KNa2ZnH5 in Immm
functional: DFT (r2SCAN)
effective mass of electrons: 0.37 m_0

Al3PAs2 in No. 119
functional: PET-OMat-S (machine-learned potential)
remark: without LO-TO splitting
highest-frequency Γ mode without LO–TO splitting: 418 cm-1

IrAlCu6 intermetallic in No. 123
functional: MS-B86bl
density of states N(E) averaged over approximately EF ± 0.2 eV: 0.266 states/eV per atom

C2Cl4S2 in No. 14, pressure: 6 GPa
functional: rVV10
lowest optical-branch frequency at the BZ center (negative for an imaginary mode): 67.27 cm-1

titanium tungsten aluminum carbide (TiWAlC) in No. 164
functional: r2SCAN+SOC
volume: 13 Å^3/atom

Nb3Rh in Pm-3n
functional: LAK
volume: 18 Å^3/atom
experimental value: volume 16.73 Å³/atom (diffraction)

zinc(II) selenide in No. 160, (0001) plane strained biaxially by -2%
functional: Stillinger-Weber (force field)
lowest optical-branch frequency at the BZ center (negative for an imaginary mode): 53.95 cm-1

YRu2Ga2B in P4/mmm
functional: WC
remark: doubtful: it includes the strain energy of another functional's geometry
formation energy: -0.6 eV atom⁻¹